First-principles data

RbBiIn2Cl6 [R3] was studied in WC, where its computed band gap equals 2.66 eV.

Mg3ZnS2Te2 [R3m] was studied in N12, where its computed minimum direct band gap equals 1.551 eV.

Within r2SCAN, K3Ag3As2 [R-3m] is found to have an average volume per atom of 27.6 A^3/atom. Experiment gives it a volume of 27.64 Å³/atom (diffraction).

GaAlP2 [P3m1] (+3.6% [1-100]/[0001] shear strain) was studied in r2SCAN (remark: without LO-TO splitting), where its maximum zone-center phonon frequency (no LO-TO splitting) equals 445 cm-1.

Within r2SCAN, Ru4GeSi [P4/mmm] is found to have a minimum optical phonon frequency ω_min at the Γ point (imaginary modes negative) of 100.4 cm-1.

Fe3Sn2Pb [P-6m2] was studied in PBEsol+DMFT, where its largest local d moment surviving at long times in the paramagnet equals 1.766 μ_B, its highest instantaneous on-site magnetic moment of the d electrons equals 2.301 μ_B and its m*/m_band equals 4.528.

Rb2LiSbCl6 [Fm-3m] (on the lattice of Rb2LiAlCl6) was studied in WC, where its computed band gap equals 2.76 eV.

KAuBr2 [P6_3/mmc] was studied in PET-MAD-S 1.6 (machine-learned potential), where its average volume per atom equals 43.2 A^3/atom.

Within PET-OMat-S (machine-learned potential), YZr2Rh3 [P4/mmm] is found to have a stiffness matrix element C44 of 37.33 GPa, a ν_H of 0.371, an aggregate compressional wave velocity V_P of 4.522 km/s, a v_t (polycrystal) of 2.047 km/s and a Debye temperature Θ_D from the average sound velocity of 258.4 K.

WPd2Ag [P4/mmm] was studied in PET-MAD-S 1.6 (machine-learned potential), where its stiffness matrix element C44 equals 81.36 GPa, its ν_H equals 0.312, its aggregate compressional wave velocity V_P equals 4.332 km/s, its v_t (polycrystal) equals 2.263 km/s and its Debye temperature Θ_D from the average sound velocity equals 301.3 K.

Within r2SCAN+D3(BJ), AuCuSb2Se4 [I-4] is found to have an average electron effective mass of 0.63 m0.

Cr2InB [P6_3/mmc] (at the lattice parameters of Cr2AlB) was studied in r2SCAN, where its density of states N(E) averaged over approximately E_F ± 0.2 eV equals 0.485 states/eV per atom, its spin polarisation near the Fermi level equals 1.56 % and its highest spin moment of any atom equals 0.602 μ_B.